Computed values

At the DD-RSH-CAM with spin-orbit coupling level, monoclinic dipotassium tungstate (C2/m) shows a computed band gap E<sub>g</sub> of 8.7 eV. According to HSE06, rhombohedral potassium holmium oxide (KHoO<sub>2</sub>) (R-3m) (remark: 4f levels left out) has a computed band gap E<sub>g</sub> of 5.6 eV. At the DD-r²SCANH level, tetragonal MgAl<sub>2</sub>SiN<sub>4</sub> (I-42m) shows a computed band gap E<sub>g</sub> of 5.5 eV. According to r2SCAN, NpPd3 (Pm-3m) has a computed band gap E<sub>g</sub> of 0.0 eV. According to r²SCAN+rVV10, triclinic IrSbSe<sub>4</sub> (P-1) has a computed band gap E<sub>g</sub> of 0.6 eV. According to DD-r²SCANH with spin-orbit coupling, tetragonal cesium telluride (Cs<sub>5</sub>Te<sub>3</sub>) (I4/m) has a computed band gap E<sub>g</sub> of 1.9 eV. At the HSE06 level, tetragonal NaCu<sub>2</sub>PSe<sub>4</sub> (I-42m) shows a computed band gap E<sub>g</sub> of 2.0 eV. At the G0W0 with spin-orbit coupling level, triclinic lutetium zirconium oxide (Lu<sub>2</sub>ZrO<sub>5</sub>) (P-1) shows a computed band gap E<sub>g</sub> of 5.6 eV. At the HSE06 level, monoclinic Ge<sub>5</sub>Se<sub>6</sub> (C2/m) shows a computed band gap E<sub>g</sub> of 0.0 eV. According to r2SCAN, MgHgZn2Se4 (I-42m) has a computed band gap E<sub>g</sub> of 1.4 eV. At the HSE06 level, rhombohedral calcium tin oxide (R-3) shows a computed band gap E<sub>g</sub> of 4.8 eV. In the lab, it shows a band gap of 4.4 eV (powder, optical absorption). At the HSE06 level, tetragonal silver gallium aluminum sulfide (Ag<sub>2</sub>GaAlS<sub>4</sub>) (I-4) shows a computed band gap E<sub>g</sub> of 2.7 eV. At the r²SCAN+rVV10 level, monoclinic tin telluride (Sn<sub>6</sub>Te<sub>5</sub>) (C2/m) shows a computed band gap E<sub>g</sub> of 0.0 eV. At the HSE06 level, AgZnInSe3 (C2221) shows a computed band gap E<sub>g</sub> of 1.2 eV. According to HSE06+D3, tetragonal lanthanum oxyiodide (P4/nmm) has a computed band gap E<sub>g</sub> of 4.4 eV. When LaOI (P4/nmm) is measured, the optical gap is 4.82 eV (powder, diffuse reflectance edge). At the r2SCAN level, gamma-orthorhombic boron shows a computed band gap E<sub>g</sub> of 1.6 eV. When B (Pnnm) is measured, the band gap is 2.1 eV (γ (orthorhombic)). At the HSE06 level, triclinic RbSbBrF<sub>3</sub> (P-1) shows a computed band gap E<sub>g</sub> of 4.8 eV. At the HSE06 level, monoclinic Rb<sub>3</sub>BP<sub>2</sub> (C2/c) shows a computed band gap E<sub>g</sub> of 2.3 eV. At the r2SCAN level, Ni₄DySi (Cmmm, no. 65) (remark: 4f levels left out) shows a computed band gap E<sub>g</sub> of 0.0 eV. According to r²SCANh, rhombohedral Pb<sub>4</sub>SnTeS<sub>4</sub> (R3m) has a computed band gap E<sub>g</sub> of 0.8 eV. According to evGW0, ZrSnSe4 (P-3m1) has a computed band gap E<sub>g</sub> of 1.3 eV. According to HSE06, orthorhombic calcium hafnate (Cmcm) has a computed band gap E<sub>g</sub> of 4.7 eV. According to r²SCANh, orthorhombic Ba2SiO4 (Pnma) has a computed band gap E<sub>g</sub> of 6.2 eV. According to HSE06, rhombohedral zinc gallium oxide (Zn<sub>3</sub>Ga<sub>2</sub>O<sub>6</sub>) (R3m) has a computed band gap E<sub>g</sub> of 2.8 eV.